DFT-PBEsol predicts that NiCoHfSi₂ (space group I4̄m2) (-2.4% (001) biaxial strain) has a volume of 12.7 Å³/atom.
DFT-r2SCAN gives Ti5MoN6 (space group C2/m) a volume of 9.6 Å³/atom.
optB86b-vdW predicts that AlFe₂Mo (space group I4/mmm) has a volume of 12.4 Å³/atom.
MACE-MPA-0 (machine-learned potential) gives ordered InGa₀.₅Al₀.₅O₃ (space group P6̄m2) (+0.5% (0001) biaxial strain) a volume of 11.7 Å³/atom.
DFT-PBE gives LuTlO₂ (space group R3̄m) a volume of 16.7 Å³/atom.
DFT-PBE gives PdIrMn₆ (space group P6̄m2) ([0001] axis strained uniaxially by -0.8%) a volume of 11.7 Å³/atom.
PET-OMat-S (machine-learned potential) predicts that VTa₃O₁₀ (space group P4mm) has a volume of 18.4 Å³/atom.
GFN1-xTB (tight binding) predicts that MoSSe (space group P63mc) (+0.8% uniaxial strain along [1-100]) (remark: doubtful: it relaxed to a cell whose proportions differ from the given one's by over 8%) has a volume of 19.0 Å³/atom.
Experimentally, unstrained TiBr3 (R-3) has a volume of 28.21 Å³/atom (diffraction). DFT (LDA) gives β-titanium tribromide (+2.4% (0001) biaxial strain) a volume of 25.4 Å³/atom.
In experiments on Lu (P63/mmc), the volume is 29.69 Å³/atom (diffraction). PBE+SOC predicts that hcp lutetium has a volume of 29.0 Å³/atom.
DFT-PBE predicts that BAlN₂ (space group C2) has a volume of 9.1 Å³/atom.
In experiments on unstrained Sn4Pt (Ccce), the volume is 23.39 Å³/atom (diffraction). DFT-r2SCAN gives Sn₄Pt (space group Ccce) ([001] axis strained uniaxially by +3%) a volume of 24.3 Å³/atom.